Computed values

According to r2SCAN+U, Tutton salt Tl2Ni(SO4)2·6H2O has a cell volume per atom of 10.8 A^3/atom. At the r2SCAN+rVV10 level, As2Fr3Tl (space group Ibam, #72) shows a cell volume per atom of 42.5 A^3/atom. At the r2SCAN+rVV10 level, C14H12N4O4 (space group Pc) shows a cell volume per atom of 9.9 A^3/atom. At the r2SCAN+rVV10 level, Ca3In2Sb4 (space group Pnnm, #58) shows a cell volume per atom of 30.6 A^3/atom. According to DFT (r2SCAN), Cu2MnPt9 (space group P4/mmm, #123) has a cell volume per atom of 14.6 A^3/atom. According to DFT (r2SCAN), SrPt2CuSi2 (space group P-3m1) has a cell volume per atom of 18.2 A^3/atom. According to DFT (r2SCAN), Ge4La2Sc3 (space group P21/c, #14) has a cell volume per atom of 23.0 A^3/atom. At the r2SCAN+rVV10 level, K3NdSe6Sm2 (space group C2/m, #12) shows a cell volume per atom of 29.9 A^3/atom. At the DFT (r2SCAN) level, AuCuPd (space group Cmcm, #63) shows a cell volume per atom of 14.8 A^3/atom. According to DFT (r2SCAN), O5PaRb4 (space group I4, #79) has a cell volume per atom of 21.3 A^3/atom. According to DFT (r2SCAN), Ca3CeN6Pu2 (space group C2/m, #12) has a cell volume per atom of 15.3 A^3/atom. At the r2SCAN+U level, CrF6FeNa (space group P321, #150) shows a cell volume per atom of 12.5 A^3/atom. At the r2SCAN+U+rVV10 level, Cl5CoHgTl (space group C2/c, #15) shows a cell volume per atom of 27.1 A^3/atom. According to DFT (r2SCAN), AuP8Pd3 (space group R-3, #148) has a cell volume per atom of 16.2 A^3/atom. Measurements on As2BaCo2O8 (R-3) find a volume of 13.08 Å³/atom (293 K, diffraction). At the r2SCAN+U level, As2BaCo2O8 (space group P-1, #2) shows a cell volume per atom of 13.7 A^3/atom. At the DFT (r2SCAN) level, Na3H2I (space group Immm) shows a cell volume per atom of 20.3 A^3/atom.